Computed values

compound & space group & experiment & functional & incompressibility [GPa] \\
\hline
NaPd$_2$Al & P4/mmm & - & r²SCAN & 75 \\
Li$_2$V(PO$_4$)F$_2$ & P2$_1$/c & - & r2SCAN+U & 57 \\
LiFeCr$_4$S$_8$ & P-1 & - & r²SCAN & 70 \\
Fe$_3$O$_2$F$_4$ & P4$_2$/mnm & - & r²SCAN & 148 \\
BiVO$_3$ & Cc & BiVO3 (Pm-3m): bulk modulus 165 GPa (synchrotron powder XRD on decompression in a diamond anvil cell) & r2SCAN+U & 124 \\
Nb$_2$WO$_5$I$_6$ & C2 & - & r2SCAN+D4 & 21 \\
chalcopyrite BeSiN$_2$ & I-42d & - & r²SCAN & 238 \\
Ba$_2$BiCoO$_6$ & I4/mmm & - & r²SCAN & 118 \\
NaFe$_4$In$_2$SbO$_{12}$ & R3 & - & r2SCAN+U & 182 \\
Fe$_{11}$O$_{16}$ & Pm & - & r2SCAN+U & 154 \\
Zn$_3$RuSe$_8$ & R-3 & - & r²SCAN & 81 \\
Li$_2$CdGe & P6$_3$/mmc & - & r2SCAN+D4 & 41 \\
GeS$_2$ & I-4 & GeS2 (amorphous): bulk modulus 13.5 GPa & r2SCAN+rVV10 & 12 \\
Fe$_3$CoGe$_4$ & R3 & - & r²SCAN & 133 \\
Cs$_3$FeI$_3$Br$_2$F & Pc & - & r2SCAN+U & 11 \\
VMoO$_3$ & R3c & - & r2SCAN+U & 205 \\